DFT results

1. titanium nitride Ti6N [P-31m, trigonal]: PET-OMAD-S (machine-learned potential) (remark: without LO-TO splitting) top zone-centre optical mode 565 1/cm
2. gallium aluminum phosphide Ga5AlP6 [P3m1, trigonal]: DD-r2SCANH calculated band gap Eg 2.30 eV
3. Be4SeO7 [F-43m]: HSE06 calculated minimum direct band gap 1.992 eV
4. scandium niobium silicide ScNb2Si2 [P4/mbm, tetragonal]: r2SCAN room-temperature resistivity 18.4 uOhm cm
5. ThOHCl [R-3m, rhombohedral]: HSE06+D3(BJ) calculated minimum direct band gap 5.501 eV, directionally averaged hole effective mass (harmonic mean) 0.833 m_e, Voigt–Reuss–Hill shear modulus 36.62 GPa, Hill Young's modulus EH 90.45 GPa, second-order elastic constant C11 200.8 GPa, second-order elastic constant C12 50.90 GPa
6. calcium palladium phosphide CaPdP [P63/mmc, hexagonal]: r2SCAN (remark: doubtful) phonon-limited resistivity along the c axis at 300 K 332.5 uOhm cm
7. magnesium ruthenium arsenide MgRuAs [P4/nmm, tetragonal]: MACE-MPA-0 (machine-learned potential) frequency of the lowest Γ-point optical mode (negative values denote imaginary frequencies) 116.2 1/cm
8. GaSbNP [P3m1]: LDA (remark: without LO-TO splitting) top zone-centre optical mode 559 1/cm
9. 1T-TaSe2: BEEF-vdW cell volume per atom 23.7 A^3/atom; vs measured: TaSe2 (P63/mmc): volume = 21.58 Å³/atom (diffraction)
10. HP-Bi2O3 [P31c], -1.6% biaxial strain in the (0001) plane: PET-OMat-S (machine-learned potential) strain energy Es 2.530 meV atom⁻¹, average of the two in-plane principal stresses (tension taken as positive) -1.599 GPa
11. zirconium platinum hydride Zr2PtH2 [I4/mmm, tetragonal]: vdW-DF2 bulk modulus B0 128 GPa
12. F [C2/m], at 3 GPa: rVV10 (remark: without LO-TO splitting) top zone-centre optical mode 890 1/cm
13. tantalum tungsten titanium sulfide TaWTi2S8 [P3m1, trigonal]: rVV10 formation energy from the elements -1.15 eV/atom
14. intermetallic ZrPd8 [I4/mmm, tetragonal]: AM05 calculated band gap Eg 0.00 eV
15. cesium copper fluoride Cs3CuF6 [P-1, triclinic]: r2SCAN frequency of the lowest Γ-point optical mode (negative values denote imaginary frequencies) 30.32 1/cm
16. VSnS3Se [P3m1, trigonal], keeping the VPtS3Se lattice: PBEsol+DMFT largest long-lived d-shell local moment in the paramagnetic state 0.886 μ_B, largest instantaneous d-shell magnetic moment 1.959 μ_B, quasiparticle mass renormalization 1.815
17. intermetallic Mg2RuAl [P63/mmc, hexagonal]: PBEsol formation energy from the elements -0.17 eV/atom
18. AuSI [P-1, triclinic]: DSH calculated band gap Eg 0.93 eV
19. cesium potassium zirconium fluoride CsKZrF6 [P312, trigonal]: r2SCAN formation energy from the elements -3.65 eV/atom
20. intermetallic La4RuCu [Cmmm, orthorhombic]: vdW-DF cell volume per atom 35.3 A^3/atom
21. Sn2PbGeSe8 [P2/m, monoclinic]: MS0 electronic DOS in a window of about ±0.4 eV centered on the Fermi energy 0.489 states/eV per atom
22. Cd4Zn2Se3STe2 [C2, monoclinic]: Stillinger-Weber (force field) Voigt–Reuss–Hill shear modulus 28.26 GPa, Hill Young's modulus EH 72.69 GPa, frequency of the highest optical mode at Γ in the computed cell 400.0 1/cm, mixing enthalpy with respect to Imm2 Cd2ZnS2Te and Imm2 Cd2ZnSe2Te -0.841 meV atom⁻¹, VRH Poisson's ratio 0.286, isotropic aggregate VP 4.108 km s⁻¹
23. rhombohedral Se [R-3, rhombohedral], at 2 GPa: vdW-DF3-opt2 cell volume per atom 23.8 A^3/atom; vs measured: Se (R-3) at ambient pressure: volume = 27.51 Å³/atom (diffraction)
24. nickel palladium oxide Ni3PdO4 [Fmmm, orthorhombic]: PBEsol formation energy from the elements -0.82 eV/atom